PBEsol run on α-lithium aluminium oxide (space group R-3m) finished: volume per atom = 8.1 Å³ per atom; vs expt.: LiAlO2 (P41212): volume 10.43 Å³/atom (345 K, diffraction)
PBE+D3 run on rock-salt lithium chloride (space group Fm-3m) finished: volume per atom = 16.5 Å³ per atom; vs expt.: volume 17.00 Å³/atom (diffraction)
MACE-MPA-0 (machine-learned potential) run on LaYO3 (lanthanum yttriate) (space group P2_1/m) finished: volume per atom = 15.2 Å³ per atom
vdW-DF run on HfSnS4 (space group P-4m2) finished: volume per atom = 23.3 Å³ per atom